DFT results

At the MACE-MPA-0 (machine-learned potential) level, spinel cadmium orthostannate shows an average volume per atom of 14.4 Å3/atom. Experiment gives Cd2SnO4 (Pbam) a volume of 12.51 Å³/atom (diffraction).
At the MACE-MPA-0 (machine-learned potential) level, bismuth oxyselenide (space group #139) (+1.6% biaxial strain in the (001) plane) shows an average volume per atom of 19.4 Å3/atom. In experiments on unstrained Bi2O2Se (I4/mmm), the volume is 18.49 Å³/atom (diffraction).
At the PBE+D3 level, hcp gold (+1.6% biaxial strain in the (11-20) plane) shows an average volume per atom of 17.3 Å3/atom. When unstrained Au (P63/mmc) is measured, the volume is 17.77 Å³/atom (diffraction).
According to PET-OMAD-S (machine-learned potential), Al2Sc2InGa2N7 (space group #44) has an average volume per atom of 10.2 Å3/atom.
At the DFT (LDA) level, WRe (space group #156) (at 16 GPa) shows an average volume per atom of 14.4 Å3/atom.
According to SevenNet-0 (machine-learned potential), orthorhombic TaNi3 (+1.5% uniaxial strain along [001]) has an average volume per atom of 12.4 Å3/atom. Measurements on unstrained TaNi3 (Pmmn) find a volume of 12.22 Å³/atom (diffraction).
At the DFT-PBEsol level, Ca2OsH6 (space group #225) (+1% biaxial strain in the (110) plane) shows an average volume per atom of 10.3 Å3/atom.
At the MACE-MPA-0 (machine-learned potential) level, MnFePd3Ni3 (space group #38) (+1.5% uniaxial strain along [010]) shows an average volume per atom of 13.3 Å3/atom.
According to PBE+D3(BJ), SnSSe (space group #186) (+1.6% biaxial strain in the (0001) plane) has an average volume per atom of 24.3 Å3/atom.
At the DFT-PBE level, WMoN2 (space group P-3m1) shows an average volume per atom of 10.2 Å3/atom.
At the DFT-r2SCAN level, wurtzite CdTe (space group P63mc) (started as wurtzite) shows an average volume per atom of 35.3 Å3/atom. When CdTe (F-43m) is measured, the volume is 34.01 Å³/atom (diffraction).
At the DFT (LDA) level, Ba4BiSb (space group I4mm) (-0.8% biaxial strain in the (001) plane) shows an average volume per atom of 39.6 Å3/atom.